DFT-HSE06 run on HfAuGa [No. 216] finished: volume = 20.2 Å³ per atom
DFT-r2SCAN run on LaPt3Ga2 [No. 191] finished: volume = 18.3 Å³ per atom
DFT-r2SCAN run on Na2TiTeO6 [No. 146] finished: volume = 12.4 Å³ per atom
DFT-r2SCAN run on U2FeOs [No. 198] finished: volume = 17.3 Å³ per atom
DFT-r2SCAN run on LiBaAsP6 [No. 11] finished: volume = 24.5 Å³ per atom
DFT-r2SCAN run on CeAu2Sn [No. 225] finished: volume = 22.8 Å³ per atom
DFT-PBE run on FeVO4·H2O [No. 2] finished: volume = 11.0 Å³ per atom [experiment: volume 10.54 Å³/atom (diffraction)]
DFT-PBE run on LiBaGaF6 [No. 216] finished: volume = 14.3 Å³ per atom